Computed values

formula; symmetry; system; measured; theory; remark; result
Fe9Ge; C2/m, no. 12; at 5 GPa; -; r2SCAN; -; magnetic moment per atom 2.26 Bohr magnetons per atom
KC; P-62m, no. 189; -; -; DD-PBE0; -; theoretical band gap 6.87 eV
Pt2PdGe; Fmmm, no. 69; -; -; PBEsol+DMFT; -; "largest paramagnetic-state d-shell local moment at long times 0.000 Bohr magnetons; maximum instantaneous local moment of a d shell 0.758 Bohr magnetons; mass enhancement factor 1.012"
FeAsS4; C2/m, no. 12; -; -; rev-vdW-DF2; not the ground state; magnetic moment per atom 0.17 Bohr magnetons per atom
Rh2ZnSi2; P4/mbm, no. 127; -; -; HSE06; without LO-TO splitting; maximum zone-center phonon frequency (no LO-TO splitting) 450 cm⁻¹
ZrCu2; P2_1/m, no. 11; on the lattice of ZrGe2; -; HSE06; -; average DOS within approximately ±0.2 eV of the Fermi level 0.666 states/eV per atom
Hf2ZrRh; P4/mmm, no. 123; -; -; PBEsol; -; "c33 176.2 GPa; c44 74.52 GPa; orientationally averaged unscreened plasma frequency 4.433 eV; ħω_p,ab 4.575 eV; Drude plasma frequency for light polarized along c 4.135 eV; product of resistivity and electron mean free path, averaged over directions 10.78 10⁻¹⁶ Ω m²"
K2NiF4-type Ba2SnO4; -; +0.5% uniaxial strain along [001]; unstrained Ba2SnO4 (I4/mmm): volume 16.17 Å³/atom (diffraction); rigid-ion Morse (force field); -; cell volume per atom 16.4 Å^3/atom
CdZn2SSe2; Cm, no. 8; +3% uniaxial strain along [100]; -; HSE06; -; theoretical direct band gap 1.994 eV
ZrNi4Ag; F-43m, no. 216; +2.4% biaxial strain in the (001) plane; -; LDA; -; "average DOS within approximately ±0.2 eV of the Fermi level 0.717 states/eV per atom; E(ε) − E(0) 15.70 meV atom⁻¹; mean in-plane stress σ∥ (positive = tensile) 8.180 GPa"
Na2TlPS4; I-42m; -; -; r2SCAN; -; static dielectric constant κ 17.9
Sr2Zn2Al; Immm; -; -; PET-MAD-S 1.6 (machine-learned potential); -; "Hill shear modulus 20.05 GPa; Young's modulus E in the Hill approximation 51.01 GPa; νH 0.272; polycrystalline longitudinal elastic wave velocity vl 3.910 km s⁻¹; transverse wave speed cT in a polycrystalline solid 2.187 km s⁻¹; Debye temperature from elastic constants 243.5 K"
TaW3Mo3Al; R3, no. 146; -; -; optB86b-vdW; -; average DOS within approximately ±0.2 eV of the Fermi level 0.777 states/eV per atom
ordered In0.2Al0.8Sb; I-4, no. 82; on the lattice of GaAl4Sb5; -; PBEsol; -; static dielectric constant κ 13.7
CH4; C2/c, no. 15; at 8 GPa; -; rVV10; -; cell volume per atom 5.7 Å^3/atom
InGaZnO4; R3m, no. 160; -1% uniaxial strain along [0001]; -; r2SCAN; -; "lowest Γ-point phonon frequency excluding acoustic modes (imaginary reported as negative) 90.52 cm⁻¹; isotropic average of the lattice thermal conductivity tensor at 300 K 21.94 W m⁻¹ K⁻¹; basal-plane (⊥ c) lattice thermal conductivity at T = 300 K 24.27 W m⁻¹ K⁻¹; direction-averaged lattice contribution to the thermal conductivity at 300 K with every element isotopically pure 22.40 W m⁻¹ K⁻¹"